TiRu2Ni (P4/mmm), on the lattice of WRu2Ni / LAK / N(E) within ~0.2 eV of E_F: 0.965 states/eV per atom / mean Fermi speed: 3.954 10⁵ m/s / spin polarization P close to the Fermi level: 1.32 % / highest spin magnetic moment among all atomic sites: 0.232 μ_B
Pd2Ni3Co3 (Pmmm, orthorhombic) / HSE06 / N(E) within ~0.2 eV of E_F: 0.313 states/eV per atom / spin polarization P close to the Fermi level: -35.53 % / highest spin magnetic moment among all atomic sites: 2.298 μ_B
CTe2 (Pa-3, cubic) / SCAN+rVV10 / calculated energy band gap: 1.28 eV
TiZr2S6 (P-31m, trigonal) / rev-vdW-DF2 / E_f: -1.61 eV atom⁻¹
VZrSi2O7 (C2, monoclinic), moments aligned ferromagnetically / HSE06 / highest spin magnetic moment among all atomic sites: 2.664 μ_B
MgSe2 (P63/mmc, hexagonal) / HSE03 / calculated energy band gap: 0.00 eV
C16H8F6O6S2 (P-1, triclinic) / r²SCAN+D4 / mean atomic volume: 11.1 Å³ per atom [experiment: volume = 11.34 Å³/atom (100 K, diffraction)]
C5H6N2O4 (P-1, triclinic), at a pressure of 6 GPa / rVV10 / mean atomic volume: 7.7 Å³ per atom
PbCdKCs (Ama2, orthorhombic) / r2SCAN / Debye temperature derived from elastic moduli: 101.5 K
C18H4F4N4Te4 (P-1) / HSE06+D3 / calculated energy band gap: 1.84 eV
Cr2Nb2HfN5 (Imm2, orthorhombic) / MACE-MPA-0 (machine-learned potential) / mean atomic volume: 10.5 Å³ per atom
In2B2PSb3 (R3m) / PET-OMAD-S (machine-learned potential) / E_f: 0.29 eV atom⁻¹